Task: estimate the r²SCAN+rVV10 result for Ba2SrPt (space group Cmmm).
Answer: cell volume per atom 48.5 Å3/atom

Task: estimate the r²SCAN+rVV10 result for thallium manganese selenide (Tl3Mn2Se4) (space group No. 15).
Answer: cell volume per atom 27.9 Å3/atom

Q: What does r2SCAN meta-GGA give for Hf4Mn3Rh intermetallic (space group No. 10)?
A: The cell volume per atom is 17.6 Å3/atom.

Q: What does r2SCAN meta-GGA give for LiBaB9O15 (space group No. 161)?
A: The cell volume per atom is 11.5 Å3/atom.
In the lab, LiBaB9O15 (R3c) shows a volume of 11.40 Å³/atom (290 K, diffraction).

Q: What does r2SCAN meta-GGA give for Sr2Ag4Ga3Ge (space group P-4m2)?
A: The cell volume per atom is 21.9 Å3/atom.

Task: estimate the r2SCAN meta-GGA result for CaFe2SiC (space group No. 63).
Answer: cell volume per atom 13.5 Å3/atom

Task: estimate the r²SCAN+rVV10 result for lithium strontium cadmium chloride (Li2SrCdCl6) (space group No. 15).
Answer: cell volume per atom 24.9 Å3/atom

Task: estimate the r²SCAN+rVV10 result for ordered Mg0.5Hg0.5Te (space group No. 15).
Answer: cell volume per atom 31.5 Å3/atom

Q: What does r2SCAN meta-GGA give for Zr6InBi2 (space group P-62m)?
A: The cell volume per atom is 23.7 Å3/atom.

Q: What does r2SCAN meta-GGA give for Li4Pd2TlGe (space group P-4m2)?
A: The cell volume per atom is 15.1 Å3/atom.

Task: estimate the r2SCAN meta-GGA result for lanthanum nickel germanide (La5NiGe2) (space group No. 55).
Answer: cell volume per atom 28.9 Å3/atom

Task: estimate the r2SCAN meta-GGA result for CaYAu4Zn2 intermetallic (space group No. 123).
Answer: cell volume per atom 19.5 Å3/atom

Task: estimate the r²SCAN+rVV10 result for Nb2PtSe4S2 (space group No. 12).
Answer: cell volume per atom 21.4 Å3/atom

Q: What does r2SCAN meta-GGA give for Hf4GaC2P (space group P-6m2)?
A: The cell volume per atom is 15.7 Å3/atom.

Q: What does r2SCAN meta-GGA give for Ca6GaSn2 intermetallic (space group No. 189)?
A: The cell volume per atom is 31.3 Å3/atom.

Task: estimate the r2SCAN meta-GGA result for Y2CoZn intermetallic (space group No. 11).
Answer: cell volume per atom 22.0 Å3/atom

Task: estimate the r2SCAN meta-GGA result for sodium lithium plutonium oxide (NaLiPuO3) (space group No. 11).
Answer: cell volume per atom 13.2 Å3/atom

Task: estimate the r²SCAN+rVV10 result for La3ZnGaSe7 (space group P63).
Answer: cell volume per atom 25.9 Å3/atom

Task: estimate the r2SCAN meta-GGA result for MnFe2Sn3 intermetallic (space group No. 65).
Answer: cell volume per atom 18.7 Å3/atom

Q: What does r2SCAN meta-GGA give for yttrium niobium silicide (YNbSi) (space group No. 129)?
A: The cell volume per atom is 20.9 Å3/atom.

Q: What does r2SCAN meta-GGA give for BaFe4As12 (space group Im-3)?
A: The cell volume per atom is 17.4 Å3/atom.

Q: What does r2SCAN meta-GGA give for Mg3PdIn2 intermetallic (space group No. 65)?
A: The cell volume per atom is 20.2 Å3/atom.

Q: What does r2SCAN meta-GGA give for thallium chromium selenide (TlCr3Se5) (space group No. 12)?
A: The cell volume per atom is 22.3 Å3/atom.

Q: What does r2SCAN meta-GGA give for yttrium copper silicide (YCu2Si) (space group No. 63)?
A: The cell volume per atom is 16.2 Å3/atom.